crystal	symmetry	case	functional	remark	result	measured
O6SnSrTi2	R3, no. 146	on the lattice of SrSnHf2O6	LDA+U	-	hole mass (harmonic mean over directions) 1.210 m_e	-
SnO2	Pbca	-	TPSS	-	volume 13.1 Å³ per atom	SnO2 (P42/mnm): volume 11.91 Å³/atom (diffraction)
Cu5MgSn	P4/mmm, no. 123	-	rVV10	-	bulk modulus 87 GPa	-
Fe11Ir4Mn	Pm-3m, no. 221	-0.8% biaxial strain in the (001) plane	PBEsol+DMFT	-	largest lasting moment of a d shell in the paramagnet 3.257 μB; largest instantaneous moment of a d shell 3.511 μB	-
Au4In3SbSn2	P3m1, no. 156	-	LDA	-	density of states within about 0.2 eV of the Fermi level 0.358 states/eV per atom	-
Cs2TiClBr5	I4mm	-	PET-MAD-S 1.6 (machine-learned potential)	-	elastic constant C44 8.04 GPa; Poisson's ratio (Hill average) 0.274; longitudinal speed of sound in a polycrystal 2.285 km/s; transverse speed of sound in a polycrystal 1.274 km/s; elastic Debye temperature 130.2 K	-
FeGeMnRh	F-43m, no. 216	-	HISS	doubtful: the run may have ended in a false, metastable or unconverged electronic or spin state	density of states within about 0.2 eV of the Fermi level 0.426 states/eV per atom; spin polarisation near the Fermi level -39.51 %; largest spin moment on one atom 3.957 μB	-
C2H9N5S7	P-1, no. 2	-	HSE06+D3(BJ)	-	calculated smallest direct gap 1.641 eV	-
Bi2O6U	P-3m1, no. 164	+1% biaxial strain in the (0001) plane	r2SCAN	without LO-TO splitting	top optical phonon 644 cm⁻¹	-
C9H5N	P-1, no. 2	at 1.5 GPa	r²SCAN+D3(BJ)	without LO-TO splitting	top optical phonon 3226 cm⁻¹	-
Ag3CoSc4	P4/mmm, no. 123	+2.4% uniaxial strain along [001]	EV93	-	net moment 0.05 μB per atom	-
ordered In0.8Ga0.2As	I-4, no. 82	-	PBEsol	-	lowest optical phonon at the zone centre (negative if imaginary) 60.12 cm⁻¹	-